rhombohedral In$_{3}$AlO$_{6}$ (R3) ((0001) plane strained biaxially by +1.6%) was studied in HSE06@PBE, where its calculated E$_{gap}$ equals 3.13 eV. Within HSEsol, wurtzite MgO (P63mc) (+1.8% shear strain between [1-100] and [0001]) is found to have a calculated E$_{gap}$ of 4.89 eV. As measured, unstrained MgO (Fm-3m) has a band gap of 7.7 eV (direct, optical). Within PW91, β-Sn$_{3}$N$_{4}$ is found to have a calculated E$_{gap}$ of 0.17 eV. When Sn3N4 (γ, spinel, Fd-3m) is measured, the band gap is 1.55 eV. cubic Nb$_{6}$BiSb (Pm$\bar{3}$) ((001) plane strained biaxially by -1%) was studied in PBEsol, where its calculated E$_{gap}$ equals 0.00 eV. Within r²SCAN, AlB2-type ThAl$_{2}$ (under uniaxial strain of +1.2% in the [0001] direction) is found to have a calculated E$_{gap}$ of 0.00 eV. tetragonal SrNi$_{2}$As$_{2}$ (I4/mmm) ((001) plane strained biaxially by +3%) was studied in LDA, where its calculated E$_{gap}$ equals 0.00 eV. In the lab, unstrained SrNi2As2 (I4/mmm) shows a band gap of 0 eV (a metal, no gap). Within PBE, orthorhombic PbZrO$_{3}$ (Amm2) ((100) plane strained biaxially by -3%) is found to have a calculated E$_{gap}$ of 2.48 eV. CrFePt2Cd2 (R3m) was studied in r²SCAN (remark: not the ground state), where its calculated E$_{gap}$ equals 0.00 eV. Within r2SCAN+D3(BJ), trigonal Al$_{2}$NP (P3m1) (under uniaxial strain of +2.4% in the [1$\bar{1}$00] direction) is found to have a calculated E$_{gap}$ of 0.00 eV. trigonal RuCoNiSi$_{6}$ (P3m1) (+1.5% biaxial (10$\bar{1}$0) strain at constant perpendicular cell length) was studied in PBEsol, where its calculated E$_{gap}$ equals 0.00 eV. Within PBE+D3(BJ), trigonal VSe$_{2}$ (P$\bar{3}$m1) (constrained to the VS$_{2}$ lattice) is found to have a calculated E$_{gap}$ of 0.00 eV. Within HSE06, Ga2AlSbAs2 (P3m1) is found to have a calculated E$_{gap}$ of 0.65 eV.